{"compound": "BaSrZn2Sn2", "space_group": "P-3m1", "method": "DFT-PBEsol", "remark": "without LO-TO splitting", "top zone-centre optical mode [cm^-1]": 184}
{"compound": "monoclinic SrPdMnSiGe", "space_group": "#5", "method": "PBEsol+DMFT", "highest long-lived on-site d-electron moment in the paramagnetic (PM) phase [μB]": 2.761, "largest equal-time local magnetic moment of any d shell [μB]": 3.126}
{"compound": "Zn4Pb2Se4TeS", "space_group": "Cm", "system": "on the lattice of Zn4Hg2Se4TeS", "method": "DFT-HSE06", "calculated min. direct gap [eV]": 1.235}
{"compound": "trigonal Cd4Bi", "space_group": "#164", "method": "DFT-r2SCAN", "lowest zone-center optical phonon frequency (negative if imaginary) [cm^-1]": 11.10}
{"compound": "monoclinic SnPbInI7", "space_group": "#8", "method": "DFT (LDA)", "calculated min. direct gap [eV]": 1.426}
{"compound": "Ta2Nb2AsN3", "space_group": "Pmm2", "system": "+0.8% biaxial strain in the (001) plane", "method": "DFT-HSE06", "average volume per atom [Å³/atom]": 12.4}
{"compound": "orthorhombic SiC (carborundum)", "space_group": "#24", "system": "-0.5% biaxial strain in the (001) plane", "method": "DFT-PBEsol", "average volume per atom [Å³/atom]": 10.8, "lab value": "unstrained SiC (R3m): volume = 10.33 Å³/atom (diffraction)"}
{"compound": "tetragonal FeCu3", "space_group": "#123", "method": "LDA (VWN)", "total magnetic moment per atom [μB per atom]": 0.00}
{"compound": "rhombohedral KIrS2", "space_group": "#160", "method": "PBEsol+SOC", "hole effective mass (harmonic mean over directions) [m0]": 1.057, "VRH shear modulus G [GPa]": 39.84, "Hill-averaged Young's modulus [GPa]": 101.7, "elastic constant C11 [GPa]": 167.8, "elastic constant C12 [GPa]": 60.38}
{"compound": "WPd2", "space_group": "Immm", "method": "DFT-r2SCAN", "DOS near E_F (about ±0.2 eV) [states/eV per atom]": 0.536, "Fermi-surface average of v_F [10⁵ m/s]": 5.253}
{"compound": "Ti3W", "space_group": "Amm2", "method": "OFR2", "average volume per atom [Å³/atom]": 16.4}
{"compound": "cubic VRh3", "space_group": "#221", "system": "+0.75% uniaxial strain along [111]", "method": "DFT-r2SCAN", "lowest zone-center optical phonon frequency (negative if imaginary) [cm^-1]": 115.2}
{"compound": "CuGaC4PN3", "space_group": "R3m", "method": "DFT (LDA)", "static dielectric constant ε_0": 3.6}
{"compound": "delafossite YCuO2", "space_group": "R-3m", "system": "-2% uniaxial strain along [11-20]", "method": "DFT-PBEsol", "static dielectric constant ε_0": 10.9}
{"compound": "monoclinic Pb6Se3S2", "space_group": "#12", "method": "DFT-PBEsol", "S-wave velocity of the polycrystalline material [km/s]": 1.431, "θ_D from the mean sound velocity [K]": 156.3}
{"compound": "tetragonal In3Sn", "space_group": "#139", "method": "PET-OMat-S (machine-learned potential)", "VRH shear modulus G [GPa]": 4.78, "Hill-averaged Young's modulus [GPa]": 13.75, "elastic constant C11 [GPa]": 39.93, "elastic constant C12 [GPa]": 37.73, "elastic constant C13 [GPa]": 36.19, "elastic constant C33 [GPa]": 42.24}